Calculated properties

At the DFT-r2SCAN level, Co4Tc3Ge in I4/mmm shows a density of 9.98 g/cm³, an energy above competing phases of 156 meV/atom, a cohesive energy of 5.07 eV/atom and a states at Fermi level of 0.40 per eV per atom. According to DFT-r2SCAN, the (211) CdMn surface in Pm-3m has a surface energy of 1.16 J/m2. At the rev-vdW-DF2 level, Pb2Mg in P63/mmc shows a volume of 28.4 Å³/atom. According to r2SCAN+U, VAl2O5 in C2/c (temperature: 300) (remark: without scattering by spins) has a lattice thermal conductivity in its best direction at 300 K by the Boltzmann equation in r2SCAN+U of 16.54 W/(m K), a mean lattice thermal conductivity with one isotope of each element at 300 K by the Boltzmann equation in r2SCAN+U of 14.87 W/(m K), a lattice thermal conductivity along a at 300 K by the Boltzmann equation in r2SCAN+U of 13.74 W/(m K), a lattice thermal conductivity along b at 300 K by the Boltzmann equation in r2SCAN+U of 14.40 W/(m K) and a lattice thermal conductivity along c at 300 K by the Boltzmann equation in r2SCAN+U of 15.75 W/(m K). At the r2SCAN+rVV10 level, the (211) chalcopyrite ZnGeSb2 surface shows a surface energy of 0.73 J/m2. According to DFT-r2SCAN, ScY2Te4 in C2/m has a shear modulus of 27 GPa and a Young's modulus of 67 GPa. According to DFT-r2SCAN, niobium oxide phosphate in Cc has a density of 3.76 g/cm³, an energy above competing phases of 11 meV/atom and a cohesive energy of 6.11 eV/atom. At the DFT-r2SCAN level, the (10-10) surface of WC-type MoN in P-6m2 shows a surface energy of 1.72 J/m2. According to r2SCAN+U, V5MgO12 in P1 has a volume of 13.4 Å³/atom. At the r2SCAN, from the optical spectrum level, In2Bi2Te5 in P-3m1 shows a plasma energy of the free electrons of 3.14 eV. At the r2SCAN+DMFT at 600 K with a fixed double counting, paramagnetic, with an assumed rate for phonons level, FeCrP in Pnma shows a resistivity at 600 K by DMFT of 347 μΩ cm and a Seebeck coefficient at 600 K by DMFT of 6.4 μV/K. At the r2SCAN+U level, VMgNaO4 in Cmcm shows a net magnetic moment of 0.00 μB/atom. At the r2SCAN+rVV10 level, the (013) Ag4Na3Sb4 surface in Immm shows a work function of 3.78 eV. At the r2SCAN with spin-orbit coupling level, Be2ZnSe3 in Cc shows a split-off energy of the valence edge in r2SCAN of 0.407 eV, a spin splitting at the valence edge in r2SCAN of 0.000 meV, a linear coefficient of the valence edge's spin splitting in r2SCAN of 0.07 eV Å, a share of Rashba's pattern in the valence edge's spins in r2SCAN of 97 % and a share of the valence edge's spins on one axis in r2SCAN of 51 %. According to r2SCAN+rVV10, Sr3Ge2Sb4 in P21/c has a lowest optical vibration at Γ of 28 cm⁻¹, a highest vibration at Γ, with the longitudinal shift of 251 cm⁻¹ and a largest principal static permittivity of 18.6. According to DFT-r2SCAN, MnGe2 in I4/mcm has a volume of 15.2 Å³/atom. According to DFT-r2SCAN, NbTiBiO6 in Pna21 has a formation energy of -2.63 eV/atom. According to DFT-HSE06, InScS3 in Fddd has a theoretical band gap of 2.15 eV. At the DFT-r2SCAN level, the (010) Cu2AgAsS4 surface in Pmn21 shows a surface energy of 0.22 J/m2. According to Boltzmann equation in the hybrid HSE06, calcite-type ScBO3 in R-3c (temperature: 300) has a mean lattice thermal conductivity at 300 K by the Boltzmann equation in HSE06 of 18.45 W/(m K), a lattice thermal conductivity in its worst direction at 300 K by the Boltzmann equation in HSE06 of 17.74 W/(m K), a ratio of the best direction's lattice thermal conductivity to the worst's at 300 K by the Boltzmann equation in HSE06 of 1.06, a mean width of the phonons, as a share of their frequency, at 300 K by the Boltzmann equation in HSE06 of 1.07 % and a share of the lattice thermal conductivity that is tunnelling between modes at 300 K by the Boltzmann equation in HSE06 of 2.16 %. As measured, it has a thermal conductivity of 23 W/(m K) (along c, 300 K, absolute steady-state longitudinal heat flow). According to r2SCAN+U, CdCuSrF7 in P21/c has a free path beyond which half of the heat is carried at 300 K by the Boltzmann equation in r2SCAN+U of 6.1 nm and a share of the heat-carrying phonons' scattering that is by four-phonon collisions at 300 K by the Boltzmann equation in r2SCAN+U of 16.8 %. At the r2SCAN+rVV10 level, Bi4Au3Nd3 in I-43d shows a bulk modulus of 78 GPa. According to DFT-r2SCAN, Sn2Ca3O7 in Cmc21 has a lattice thermal conductivity along a at 300 K by the Boltzmann equation in r2SCAN of 4.11 W/(m K), a lattice thermal conductivity along b at 300 K by the Boltzmann equation in r2SCAN of 4.88 W/(m K), a lattice thermal conductivity along c at 300 K by the Boltzmann equation in r2SCAN of 5.30 W/(m K), a free path beyond which half of the heat is carried at 300 K by the Boltzmann equation in r2SCAN of 43.0 nm, a mean lattice thermal conductivity with one isotope of each element at 300 K by the Boltzmann equation in r2SCAN of 4.78 W/(m K) and a share of the heat-carrying phonons' scattering that is by four-phonon collisions at 300 K by the Boltzmann equation in r2SCAN of 9.0 %. At the DFT-r2SCAN level, the (100) surface of CdP4 in P21/c shows an ionization energy of 4.11 eV. At the DFT-r2SCAN level, scandium monocarbide in I4/mmm shows a volume of 14.0 Å³/atom. At the DFT-r2SCAN level, monazite-type calcium selenate shows a bulk modulus of 70 GPa. At the revTPSS level, tetrapalladium sulfide in P-421c shows a volume of 14.5 Å³/atom. According to Slack's formula on r2SCAN's elastic constants, rocksalt calcium monosulfide in Fm-3m has a lattice thermal conductivity at 300 K by Slack's formula of 40.5 W/(m K). At the DFT-r2SCAN level, NaIrO3 in Cmcm shows a bulk modulus of 112 GPa. According to DFT-r2SCAN, the (20-1) BeSiSbP surface in Cc has a surface energy of 0.94 J/m2. According to r2SCAN+rVV10, InNaSe2 in R-3m has a volume of 23.6 Å³/atom. In the lab, InNaSe2 (R-3m) shows a volume of 23.79 Å³/atom (diffraction). According to r2SCAN+U, with HSE06's ε∞, Cr8Fe3MgO16 in P-4m2 has a static dielectric constant of 12.8.